rhombohedral Nb4TiCN4 (R3m), at 2.5 GPa by DFT (LDA) => computed bandgap energy 0.0 eV
rhombohedral Ta2MoCo9 (R3m), +0.8% biaxial strain in the (0001) plane by DFT-PBEsol => computed bandgap energy 0.0 eV
monoclinic Cd2Sn4S3Se3 (P2/m) by PBE0 => computed bandgap energy 1.0 eV
trigonal GeTiO4 (P-3m1) by PBEsol0 => computed bandgap energy 5.6 eV
monoclinic Al2SiO5 (C2/c) by DFT-HSE06 => computed bandgap energy 8.0 eV [measured: Al2SiO5 (Pnma): band gap = 9.1 eV (single crystal, XPS valence edge plus core-level electron energy loss onset)]
tetragonal Sr2TiSnO6 (P4/mmm) by DFT-HSE06 => computed bandgap energy 3.4 eV
TiTaCo2Al8 (Imm2), +3% biaxial strain in the (001) plane by DFT-PBEsol => computed bandgap energy 0.0 eV
monoclinic Pb2SSe (C2/c) by PBEsol0 => computed bandgap energy 1.2 eV [measured: PbS0.5Se0.5 (alloy, Fm-3m): band gap = 0.33 eV (300 K)]